DFT results

potassium trihydrogen selenite (KH3Se2O6) (No. 60) by HSE06+D3 → cell volume per atom 12.9 Å³/atom
M'-yttrium orthotantalate by B3LYP → cell volume per atom 12.7 Å³/atom [observed: volume 12.22 Å³/atom (diffraction)]
SrCu2O2 (No. 141) by r2SCAN0 → computed electronic band gap 4.13 eV [observed: band gap 3.3 eV]
NdGaO3 (Pnma) by r2SCANh (remark: without LO-TO splitting) → top zone-centre optical mode 712 cm-1
PdPb2 (No. 140) by r2SCAN+D4 → cell volume per atom 23.3 Å³/atom [observed: volume 22.95 Å³/atom (diffraction)]
CdI2-type cobaltous bromide by r2SCAN → a-axis length 3.745 angstrom, unit cell dimension c 6.389 angstrom [observed: a = 3.69 Å]
CeRh3 (No. 221) by BLYP → net spin moment 0.00 Bohr magnetons per atom
cerium tetraboride (CeB4) (No. 127) by revPBE+D3 → a-axis length 7.094 angstrom, unit cell dimension c 4.032 angstrom [observed: a = 7.202, c = 4.093 Å (tetragonal)]
Ta4AlC3 MAX phase by HSE06+D3 → cell volume per atom 12.2 Å³/atom [observed: volume 12.64 Å³/atom (293 K, diffraction)]
bismuthyl iodate (BiO(IO3)) (No. 29) by PBE → cell volume per atom 15.6 Å³/atom [observed: volume 14.96 Å³/atom (296 K, diffraction)]
Heusler Ru2HfSn (No. 225) by vdW-DF3-opt2 → a-axis length 6.401 angstrom
Pb2NbO2(SeO3)2Cl (No. 4) by vdW-DF2 → formation energy from the elements -1.65 eV per atom
ilmenite-type nickel titanium trioxide, on the r2SCAN+D4 structure by HSE06 (remark: on the structure from r²SCAN+D4) → optical permittivity ε_opt 5.17
NaCl-type ytterbium(II) sulfide by r2SCAN+D4 (remark: the same as without the splitting, since it is a metal in r²SCAN+D4) → frequency of the highest optical mode at Γ with LO–TO splitting 232 cm-1 [observed: zone-centre LO phonon 272 cm⁻¹ (300 K)]
B1 zirconium(IV) carbide by RPBE → longitudinal wave velocity v_l 8.08 km/s, S-wave velocity V_S 4.93 km/s, Θ_D 685 K [observed: longitudinal speed of sound 8.24 km/s (298 K), Debye temperature 587 K (diffraction)]
WAl4 (No. 8) by revPBE → a-axis length 5.302 angstrom, b 17.899 angstrom, unit cell dimension c 5.266 angstrom, β 99.99 °
tetragonal Nb5Ge3 by SCAN → formation energy from the elements -0.59 eV per atom
zinc chromite (ZnCr2O4) (No. 227) by PBE+U → static dielectric constant 10.2
hexagonal iron monogermanide (No. 191) by PET-OMATPES (a learned potential that was trained on r2SCAN), at its own relaxed structure and not DFT's → cell volume per atom 14.8 Å³/atom [observed: FeGe (P213): volume 12.89 Å³/atom (diffraction)]
calcite-type FeBO3 (R-3c) by PBE+D3 (remark: D3 may have made this false) → cell volume per atom 9.2 Å³/atom [observed: volume 8.95 Å³/atom (diffraction)]
alpha-manganese monoarsenide by BLYP → a-axis length 3.785 angstrom, unit cell dimension c 5.625 angstrom [observed: a = 3.722, c = 5.702 Å (B8_1, phase stable up to 27 C)]
copper(I) tetrathiophosphate (Cu3PS4) (No. 31) by AM05 → a-axis length 7.182 angstrom, b 6.250 angstrom, unit cell dimension c 5.996 angstrom [observed: a = 7.282, b = 6.339, c = 6.075 Å (diffraction, on the paper's own axes)]
BiMn2O5 (Pbam) by optB86b-vdW (remark: in its own antiferromagnetic order) → net spin moment 0.00 Bohr magnetons per atom
potassium monoferrite (KFeO2) (No. 61) by HSE06+D3 → cell volume per atom 15.2 Å³/atom [observed: volume 15.55 Å³/atom (diffraction)]
praseodymium dihydride (PrH2) (No. 225) by revPBE+D3 → a-axis length 5.493 angstrom [observed: a = 5.517 Å (diffraction)]
orthorhombic lithium copper vanadate by PBE+D3 → optical permittivity ε_opt 7.01
monocalcium dialuminate (CaAl4O7) (No. 15) by BLYP → computed electronic band gap 4.02 eV
B1 muriate of potash by LAK → a-axis length 6.223 angstrom [observed: a = 6.293 Å (powder XRD)]
fluorite-type lutetium dihydride (No. 225) by HSE06+D3 → cell volume per atom 10.1 Å³/atom [observed: volume 10.62 Å³/atom (diffraction)]
RbSc(SeO3)2 (No. 186) by revPBE → a-axis length 5.714 angstrom, unit cell dimension c 13.544 angstrom [observed: a = 5.593, c = 12.233 Å (298 K, diffraction)]
cubic cesium hexabromostannate(IV), on the r2SCAN+rVV10 structure by G0W0 from r2SCAN, plus r2SCAN's shift by spin-orbit coupling → computed electronic band gap 3.49 eV
BaNd2CuO5 (P4/mbm) by PBE+D3 → a-axis length 6.710 angstrom, unit cell dimension c 5.832 angstrom [observed: a = 6.703, c = 5.819 Å (diffraction)]